Q: What does rVV10 give for an isolated sheet of In5GaSe6 (indium gallium selenide) (remark: doubtful)?
A: The ionization potential is 6.04 eV.

Experimentally, SiO2 (P6222) has a volume of 13.23 Å³/atom (diffraction).
Q: What does SevenNet-l3i5 (machine-learned potential) give for high quartz (SiO2)?
A: The volume per atom is 14.0 Å³ per atom.

Task: estimate the DFT (PBEsol) result for MoW2N3 (molybdenum tungsten nitride) [I4/mmm, no. 139].
Answer: volume per atom 10.2 Å³ per atom

Q: What does r2SCAN meta-GGA give for a sheet of CdBr2 (+0.75% biaxial strain in its plane)?
A: The strain-induced change in total energy is 0.627 meV/atom and the average in-plane stress σ2D (+ tensile, − compressive) is 0.289 N/m.

Experimentally, unstrained SrO (Fm-3m) has a static permittivity of 13.3 (273 K, dielectric measurement at 2 MHz).
Task: estimate the DFT (PBEsol) result for rock-salt SrO (+2% uniaxial strain along [001]).
Answer: static k value 21.5

Q: What does DFT (PBE) give for Ti2PN [P4/mmm] (at 9 GPa)?
A: The volume per atom is 12.1 Å³ per atom.

Q: What does DFT (PBE) give for Li2TiWO6 (lithium titanium tungsten oxide) [R3, no. 146] (remark: doubtful)?
A: The me* is 1.43 m₀.

Q: What does MACE-MPA-0 (machine-learned potential) give for RuZrGe2Si2 [C2, no. 5] (remark: without LO-TO splitting)?
A: The maximum zone-center phonon frequency (no LO-TO splitting) is 301 1/cm.

Task: estimate the DFT (PBEsol) result for Ruddlesden–Popper TiLaKO4 (+1% biaxial strain in the (001) plane).
Answer: strain perpendicular to the (001) plane -1.107 %

Q: What does SevenNet-l3i5 (machine-learned potential) give for MgZnO2 (magnesium zinc oxide) [P4/mmm, no. 123]?
A: The E − E(C2/m ordering) is 2.761 meV/atom.

Task: estimate the vdW-DF-C09 result for trigonal Mg3As2.
Answer: minimum optical phonon frequency ω_min at the Γ point (imaginary modes negative) 112.3 1/cm

Q: What does vdW-DF-cx give for CuSn3O4 (copper tin oxide) [P4mm, no. 99] (+3% biaxial strain in the (001) plane, other dimensions held)?
A: The density of electronic states g(E) within roughly 0.2 eV on either side of the Fermi level is 0.265 states/eV per atom, the strain-induced change in total energy is 18.27 meV/atom and the average of the two in-plane principal stresses (tension taken as positive) is 5.474 GPa.